DFT results

Q: What does r²SCAN give for orthorhombic YThOsGa in Amm2, #38?
A: The average volume per atom is 23.4 Å³ per atom.

Q: What does r²SCAN give for orthorhombic Hf6Fe5Zn in Immm, #71?
A: The average volume per atom is 15.9 Å³ per atom.

Q: What does r²SCAN give for tetragonal Ta2W2Ru in I4/mmm, #139?
A: The average volume per atom is 16.2 Å³ per atom.

Q: What does r²SCAN give for hexagonal Mn4GaSiC2 in P-6m2, #187?
A: The average volume per atom is 10.8 Å³ per atom.

Q: What does r²SCAN give for orthorhombic TaRuSi in Pnma, #62?
A: The average volume per atom is 14.6 Å³ per atom.

Experiment gives C10H10Cl2 (P21) a volume of 10.33 Å³/atom (150 K, diffraction).
Q: What does r²SCAN+rVV10 give for C10H10Cl2 in P21?
A: The average volume per atom is 9.9 Å³ per atom.

Q: What does r²SCAN+rVV10 give for orthorhombic LaCeSe3 in Pnma, #62?
A: The average volume per atom is 27.5 Å³ per atom.

Q: What does r²SCAN+rVV10 give for tetragonal EuAcS2 in P4/mmm, #123?
A: The average volume per atom is 26.7 Å³ per atom.